{"formula": "AuSb4", "sg": "C2/c", "xc": "PET-OMAD-S (machine-learned potential)", "formation energy per atom [eV per atom]": 0.1}
{"formula": "zinc-blende SnGe", "xc": "WC", "remark": "doubtful", "DOS near EF (about ±0.2 eV) [states/eV per atom]": 0.043}
{"formula": "MnNiCl4", "sg": "P4/nbm", "xc": "optB86b-vdW", "net magnetization [μB/atom]": 0.5}
{"formula": "MnFeNi6", "sg": "P4/mmm", "case": "-2.25% isotropic strain within the (110) plane", "xc": "MEAM (force field)", "mean atomic volume [Å³ per atom]": 11}
{"formula": "Y2InGaO6", "sg": "P-6m2", "case": "at 12 GPa", "xc": "HSE06@PBE", "calculated smallest valence-to-conduction band gap at the same k-point [eV]": 4.684}
{"formula": "CuZnS2", "sg": "P-6m2", "xc": "r2SCAN+D3(BJ)", "remark": "doubtful: it includes the strain energy of another functional's geometry", "formation energy per atom [eV per atom]": -0.4}
{"formula": "Ga4SeTe5", "sg": "Cm", "xc": "r2SCAN+rVV10", "DOS near EF (about ±0.2 eV) [states/eV per atom]": 0.248}
{"formula": "Sr3V2O8", "sg": "R-3m", "case": "+2.4% uniaxial strain along [0001]", "xc": "DFT-PBEsol", "mean atomic volume [Å³ per atom]": 14, "lab value": "unstrained Sr3V2O8 (R-3m): volume = 14.10 Å³/atom (diffraction)"}
{"formula": "InGa3Se2S2", "sg": "P3m1", "case": "+3% biaxial (0001) strain at constant perpendicular cell length", "xc": "DFT (LDA)", "directional harmonic mean hole mass ⟨1/mh*⟩⁻¹ [m_0]": 0.166, "strain-induced change in total energy [meV/atom]": 15.57, "mean biaxial stress (tension positive) [GPa]": 3.349}
{"formula": "δ′-NbN", "sg": "P63/mmc", "case": "+2% uniaxial strain along [0001]", "xc": "DFT-PBE", "DOS near EF (about ±0.2 eV) [states/eV per atom]": 0.193, "mean Fermi speed [10⁵ m/s]": 4.344, "strain-induced change in total energy [meV/atom]": 7.095, "applied uniaxial stress (σ > 0 for tension) [GPa]": 10.68}
{"formula": "CdZnSSe", "sg": "P3m1", "xc": "Stillinger-Weber (force field)", "mean atomic volume [Å³ per atom]": 24}
{"formula": "h-BN", "case": "initialized in the P63/mmc phase", "xc": "GFN1-xTB (tight binding)", "mean atomic volume [Å³ per atom]": 9, "lab value": "volume = 9.04 Å³/atom (diffraction)"}
{"formula": "InPS2Te2", "sg": "C2", "case": "-3% biaxial strain in the (001) plane, other dimensions held", "xc": "r2SCAN+D3(BJ)", "remark": "doubtful", "directional harmonic mean hole mass ⟨1/mh*⟩⁻¹ [m_0]": 0.325}
{"formula": "BaAlGe", "sg": "P-6m2", "xc": "PBEsol+D3(BJ)", "mean atomic volume [Å³ per atom]": 27}
{"formula": "Sn2HfTe4Se2", "case": "isolated sheet", "xc": "DFT-r2SCAN", "mean NN distance [Å]": 2.798, "vertical height h between the lowest and highest atoms [Å]": 3.682, "cell parameter a [Å]": 3.870, "cell length b [Å]": 21.33, "mean bond length between the Hf site and its 6 nearest neighbours [Å]": 2.816}
{"formula": "YScAlN3", "sg": "P3m1", "xc": "DFT-PBE", "remark": "without LO-TO splitting", "highest phonon wavenumber at q = 0 (without LO–TO splitting) [cm-1]": 647}